* CdZn3Se2Te2 (Pm): BEEF-vdW E<sub>f</sub> -0.6 eV/atom
* Li<sub>2</sub>GeSSe<sub>2</sub> (#36): DFT-PBEsol lowest zone-center optical phonon frequency (negative if imaginary) 49.00 cm-1, average high-frequency dielectric constant 5.653, zero-frequency electronic refractive index (directional average) 2.377
* Co<sub>2</sub>LiSi (#225): PBEsol+DMFT largest long-lived d-shell local moment in the paramagnetic state 0.117 μB, instantaneous d-shell moment (maximum over sites) 1.333 μB, QP mass enhancement 1.379
* InCaCsBr<sub>2</sub>Cl<sub>4</sub> (#5): DFT-PBEsol E<sub>f</sub> -1.8 eV/atom
* ordered In<sub>0.2</sub>Al<sub>0.8</sub>P (#160): PET-OMAD-S (machine-learned potential) atomic volume 21 Å^3/atom
* In<sub>8</sub>Au<sub>3</sub>Cu (#221): WC (remark: doubtful: it includes the strain energy of another functional's geometry) energy relative to the composition-weighted average of AuIn<sub>2</sub> and CuIn<sub>2</sub> in their Fm-3m forms -1.942 meV atom⁻¹
* MoWNb (#156): rev-vdW-DF2 electronic density of states near the Fermi level (within about 0.2 eV) 0.504 states/eV per atom, Fermi velocity averaged over the Fermi surface 7.616 10⁵ m/s
* TiCu (Pmma): PET-OMat-S (machine-learned potential) (remark: doubtful: it relaxed to a cell whose proportions differ from the given one's by over 8%) atomic volume 14 Å^3/atom; vs observed: TiCu (P4/mmm): volume 14.08 Å³/atom (diffraction)